Calculated properties

Crystal; Space group; Case; Method; Remark; Result; experiment
GaS (gallium(II) sulfide); R-3m; -; r2SCAN; doubtful: it includes the strain energy of another functional's geometry; energy relative to the P63/mmc phase 4.72 meV per atom; -
body-centered cubic sodium; -; -; PBEsol; -; "elastic stiffness coefficient c44 6.34 GPa; ν (Hill average) 0.340"; C44 4.2 GPa (bcc), Poisson's ratio 0.34
Ga3 Pt2 Sn1; R3m; -; PET-MAD-S 1.6 (machine-learned potential); without LO-TO splitting; highest-frequency Γ mode without LO–TO splitting 178 cm^-1; -
Ge1 Sc4 Te7; P-3m1; -; LDA (VWN); -; directionally averaged hole effective mass (harmonic mean) 0.392 m_0; -
Hf2 O8 Si1 Sn1; Cmm2; -; r2SCAN+rVV10; -; electron effective mass 0.64 m_0; -
Ca1 Nb1 O6 Ta1; F-43m; -; PBEsol; -; "cell parameter a 7.846 Å; density ρ 5.637 g/cm3; average nearest-neighbor distance ⟨d_NN⟩ 2.051 Å"; -
ordered Sc0.75Al0.25N; Cmmm; -; LDA; -; mean atomic volume 10.2 Å³/atom; -
GeSi3O8; P2/m; -2.4% uniaxial strain along [100]; rev-vdW-DF2; -; mean atomic volume 8.2 Å³/atom; -
Zr2Rh; I4/mcm; -; PBEsol; -; lowest optical phonon frequency at Γ (imaginary shown as negative) 89.92 cm^-1; -
ordered MoS1.5Se0.5; P21/m; ε = +1.5% along [010], all other strain components zero; PBE+D3(BJ); -; "average nearest-neighbor distance ⟨d_NN⟩ 2.419 Å; distance from selenium to the closest atom in its first coordination shell 2.520 Å; d_max from Se to its first coordination shell 2.528 Å"; -
Mg5 Se6 Zn1; P4/mmm; -; PBEsol; -; "directionally averaged hole effective mass (harmonic mean) 0.463 m_0; G_VRH 44.35 GPa; VRH Young's modulus 109.1 GPa; elastic stiffness coefficient c11 126.5 GPa; elastic stiffness coefficient c12 38.58 GPa"; -
β-BiI; C2/m; +3% biaxial strain in the (001) plane; revPBE+D3; -; calculated band gap 0.52 eV; BiI (C2/m): band gap 0.14 eV (ARPES on cleaved)